DFT results

monoclinic bismuth trioxide (P2_1/m, #11) by r2SCAN+rVV10 => shear modulus G 21 GPa, Young's modulus 55 GPa [observed: Bi2O3 (β (tetragonal)): Young's modulus = 90 GPa (490 nm film on fused quartz, (021) oriented, nanoindentation)]
orthorhombic lithium molybdenum selenide (Pcca, #54) by r2SCAN => heat of formation -0.73 eV atom⁻¹
triclinic Na3BiO3 (P-1, #2) by PBE => mass per unit volume 4.36 g/cm3, cohesive energy per atom 3.53 eV atom⁻¹
hexagonal Tl3Zr2Br9 (P6_3/m, #176) by rev-vdW-DF2 (remark: the crystal is unstable) => ΔE for Br(s) release 1.65 eV per Br atom
RbAu2 (P6/mmm) by r2SCAN => volume per atom 30.4 Å³ per atom
rock-salt calcium sulphide (Fm-3m, #225) by HSE06 => calculated minimum direct band gap 4.32 eV, mass per unit volume 2.59 g/cm3, E_hull (compound itself excluded from the hull) -379 meV per atom [observed: smallest direct gap = 5.34 eV (NaCl type, single crystal, 2 K, direct gap at X point), density = 2.602 g/cm³ (rock salt, 298 K, X-ray density)]
monoclinic Pr2MgReO6 (P2_1/c, #14) by r2SCAN => volume per atom 12.5 Å³ per atom
tetragonal Sc2MnFeNi8 (P-4m2, #115) by r2SCAN => mass per unit volume 7.40 g/cm3, E_hull (compound itself excluded from the hull) 34 meV per atom, cohesive energy per atom 4.74 eV atom⁻¹, electronic density of states at the Fermi level N(EF) 0.96 per eV per atom
kieserite-type MgSeO4·H2O by r2SCAN+rVV10 => volume per atom 10.5 Å³ per atom
CuS2 (C2) by r2SCAN+rVV10 => mass per unit volume 3.95 g/cm3, E_hull (compound itself excluded from the hull) 167 meV per atom, cohesive energy per atom 3.48 eV atom⁻¹ [observed: CuS2 (pyrite type, Pa-3): density = 4.24 g/cm³]
orthorhombic CsCuO2 (Cmcm, #63) by r2SCAN => volume per atom 23.3 Å³ per atom [observed: volume = 21.59 Å³/atom (diffraction)]
ZnIn2Te4 (I-42m) by HSE06 => calculated minimum direct band gap 1.45 eV [observed: ZnIn2Te4 (phase not stated): smallest direct gap = 1.9 eV (85 K, unpolarized reflection)]
tetragonal SrCrF4 (I4/mcm, #140) by r2SCAN => magnetization M 0.67 μB per atom
hexagonal EuCdSi (P-6m2, #187) by r2SCAN => magnetization M 2.35 μB per atom
tetragonal Ag2LaAlS4 (I-42m, #121) by r2SCAN => mass per unit volume 4.90 g/cm3, E_hull (compound itself excluded from the hull) 62 meV per atom, cohesive energy per atom 4.35 eV atom⁻¹
monoclinic MnIr3Si2 (P2_1/m, #11) by r2SCAN => magnetization M 0.00 μB per atom
tetragonal ScNiBC (P4/nmm, #129) by r2SCAN+rVV10 => heat of formation -0.65 eV atom⁻¹
monoclinic Ca3(CN2)Te2 (C2/m, #12) by HSE06 => calculated minimum direct band gap 3.30 eV
cubic EuPt4In (F-43m, #216) by r2SCAN => bulk modulus K 160 GPa
monoclinic RbSm5Te8 (C2/m, #12) by PBE (remark: 4f moments left out) => magnetization M 0.00 μB per atom
orthorhombic NaPd2AlO6 (Cmcm, #63) by r2SCAN+rVV10 => volume per atom 12.5 Å³ per atom
TbNiIn2 (Cmcm) by PBE => heat of formation -0.45 eV atom⁻¹
orthorhombic CsSnBr2Cl (Pnma, #62) by HSE06 => calculated E_gap 1.29 eV [observed: CsSnBr2Cl (alloy, Pm-3m): band gap = 2.1 eV (diffuse reflectance)]
Er2Au2In (P4/mbm) by r2SCAN => volume per atom 22.6 Å³ per atom
monoclinic Tl4Mn3Se5 (Cm, #8) by r2SCAN+rVV10 => energy gain of the FM state over the most stable alternative spin configuration -211 meV per magnetic atom
SrZrO3 (Imma) by PBEsol, harmonic => lowest Γ-point optical phonon frequency (PBEsol, negative if imaginary) 73 cm⁻¹, ω_max(Γ) (PBEsol, no NAC) 786 cm⁻¹, lowest cell-doubling zone-boundary phonon frequency from PBEsol (imaginary frequencies given as negative) -69 cm⁻¹, most negative phonon frequency (PBEsol, 0 if no imaginary modes) -69 cm⁻¹, upper edge of the PBEsol phonon spectrum 789 cm⁻¹
AgAuBr2 (P21/c) by PBE => volume per atom 34.3 Å³ per atom
Ag2MnO3 (R-3m) by r2SCAN+U => heat of formation -0.88 eV atom⁻¹
orthorhombic Na2BaSe2 (Cmc2_1, #36) by r2SCAN+rVV10 => heat of formation -1.67 eV atom⁻¹
Pb2Bi2O4Te (C2/m) by HSE06 => calculated E_gap 1.36 eV
CuFeO(AsO4) (C2/c) by r2SCAN+rVV10 => volume per atom 11.7 Å³ per atom
orthorhombic RbSnICl2 (Pnma, #62) by r2SCAN+rVV10 => volume per atom 34.1 Å³ per atom